DFT results

| crystal | symmetry | case | measured | method | remark | result |
|---|---|---|---|---|---|---|
| CuMnFeTe3 | Cc | - | - | DFT-r2SCAN | - | mass per unit volume 5.50 g/cm^3; E_hull (compound itself excluded from the hull) 83 meV atom⁻¹; crystal binding energy relative to isolated atoms 3.32 eV/atom |
| CaEuO₂ | P4/mmm, No. 123 | - | - | DFT-r2SCAN | - | mass per unit volume 6.17 g/cm^3; E_hull (compound itself excluded from the hull) 49 meV atom⁻¹; crystal binding energy relative to isolated atoms 5.56 eV/atom; total density of states (TDOS) at E_F 0.23 per eV per atom |
| Y₃Mn₃Te₈ | R3̄m, No. 166 | - | - | DFT-PBE | - | maximum local magnetic moment 4.16 μB; saturation magnetic polarisation J_s 0.10 T; magnitude of the spin polarisation of the Fermi-level density of states 94 %; energy of the lowest non-ferromagnetic order relative to the ferromagnetic state -7.5 meV per magnetic atom |
| CoTa₂O₆ | Fddd, No. 70 | - | CoTa2O6 (P42/mnm): volume 11.43 Å³/atom (diffraction) | r²SCAN+U | - | cell volume per atom 12.6 A^3/atom |
| LiNiFe₂O₄ | P1̄, No. 2 | - | - | r²SCAN+U | - | maximum local magnetic moment 3.99 μB; saturation magnetic polarisation J_s 1.08 T; energy of the lowest non-ferromagnetic order relative to the ferromagnetic state -49 meV per magnetic atom |
| Cs₂NbVBr₆ | P3̄m1, No. 164 | - | - | r²SCAN+U | - | ΔE_f -1.45 eV/atom |
| CeBe₂C₂ | Fddd, No. 70 | - | - | DFT-PBE | - | net magnetic moment μ 0.02 μB per atom |
| KPt₄As | Cmcm, No. 63 | - | - | DFT-r2SCAN | - | mass per unit volume 12.35 g/cm^3; crystal binding energy relative to isolated atoms 4.65 eV/atom; total density of states (TDOS) at E_F 0.64 per eV per atom |
| Cs₂NiPdF₆ | P4/mmm, No. 123 | - | - | r²SCAN+U | - | cell volume per atom 15.7 A^3/atom |
| InSn₂I₄Cl | Fmm2, No. 42 | - | - | r²SCAN+rVV10 | - | cell volume per atom 35.5 A^3/atom |
| NbVS₂ | P2₁/m, No. 11 | no spin | - | DFT-r2SCAN | - | cell volume per atom 14.8 A^3/atom |
| TiO₂ | Imma, No. 74 | - | - | DFT-r2SCAN | - | net magnetic moment μ 0.00 μB per atom |
| cubic BaFeO3 | Pm-3m | - | saturation moment per atom 0.7 μB (cubic perovskite, powder, in a saturating field, magnetisation) | r²SCAN+U | - | maximum local magnetic moment 3.60 μB; saturation magnetic polarisation J_s 0.75 T; magnitude of the spin polarisation of the Fermi-level density of states 63 %; energy of the lowest non-ferromagnetic order relative to the ferromagnetic state 82 meV per magnetic atom |
| TbMgCd₄ | F4̄3m, No. 216 | - | - | DFT-PBE | 4f moments left out | net magnetic moment μ 0.00 μB per atom |
| Sr2InTaO6 | Fm-3m | - | - | DFT-HSE06 | - | net magnetic moment μ 0.00 μB per atom |
| Rb₃B₂Cl₉ | P1̄, No. 2 | - | - | r²SCAN+rVV10 | - | cell volume per atom 28.3 A^3/atom |
| Sr₃Cr₂O₈ | C2/c, No. 15 | - | - | r²SCAN+U | - | calculated VBM–CBM gap 0.63 eV |
| InHf₄S₈ | F4̄3m, No. 216 | - | - | DFT-PBE | - | cell volume per atom 23.1 A^3/atom |
| Er₃NiAl₃Si₂ | P6̄2m, No. 189 | - | - | DFT-r2SCAN | - | ΔE_f -0.78 eV/atom |
| Hg₃Re₂O₈S₂ | C2/c, No. 15 | - | - | DFT-HSE06 | - | cell volume per atom 20.6 A^3/atom |
| calcium titanate-type MgAl₂O₄ | - | - | MgAl2O4 (Fd-3m): volume 9.42 Å³/atom (diffraction) | DFT-r2SCAN | - | cell volume per atom 8.5 A^3/atom |
| Y₂Cu₅Be₁₂ | Cm, No. 8 | - | - | DFT-PBE | - | mass per unit volume 4.72 g/cm^3; E_hull (compound itself excluded from the hull) 36 meV atom⁻¹; crystal binding energy relative to isolated atoms 3.88 eV/atom; total density of states (TDOS) at E_F 0.27 per eV per atom |
| Mn2FeCl7 | P-1 | - | - | r²SCAN+rVV10 | - | mass per unit volume 3.21 g/cm^3; E_hull (compound itself excluded from the hull) 21 meV atom⁻¹; crystal binding energy relative to isolated atoms 3.54 eV/atom |
| La₃AuI₃ | P2₁/m, No. 11 | - | - | DFT-PBE | - | ΔE_f -1.16 eV/atom |
| AgVF4 | I41md | - | - | r²SCAN+rVV10 | - | net magnetic moment μ 0.00 μB per atom |
| NbO(AsO4) | P4/n | - | - | DFT-HSE06 | - | calculated VBM–CBM gap 4.84 eV |
| Li₇CuO₃(O₂)₄ | Cm, No. 8 | - | - | DFT-PBE | - | maximum local magnetic moment 0.39 μB; saturation magnetic polarisation J_s 0.19 T; magnitude of the spin polarisation of the Fermi-level density of states 58 %; energy of the lowest non-ferromagnetic order relative to the ferromagnetic state 0.0 meV per magnetic atom |
| Mn₂TiBr₆ | P3̄1m, No. 162 | - | - | r²SCAN+U+rVV10 | - | net magnetic moment μ 0.00 μB per atom |
| Au₂P₅ | C2/m, No. 12 | - | - | DFT-r2SCAN | - | net magnetic moment μ 0.00 μB per atom |
| TlAlI₄ | P2₁, No. 4 | - | - | DFT-PBE | - | net magnetic moment μ 0.00 μB per atom |
| Hf3Te2S2Br4 | P2/m | - | - | r²SCAN+rVV10 | - | cell volume per atom 28.9 A^3/atom |
| LiCoN | P2₁/c, No. 14 | - | - | r²SCAN+rVV10 | - | cell volume per atom 10.2 A^3/atom |